Simulation summary

| Formula | Symmetry | System | Method | Cell volume per atom [A^3/atom] | expt. |
|---|---|---|---|---|---|
| B2 PdIn | - | -1% uniaxial strain along [001] | PET-MAD-S 1.6 (machine-learned potential) | 17.5 | - |
| rock-salt SiC | Fm-3m | - | non-SCC DFTB (tight binding) | 11.4 | SiC (24-layer polytype, R3m): volume = 10.37 Å³/atom (diffraction) |
| CrSBr | Pmmn | spins alternating (110) planes | rev-vdW-DF2 | 21.6 | - |
| Ta2TiC3 | P-3m1, #164 | - | PET-MAD-S 1.6 (machine-learned potential) | 10.8 | - |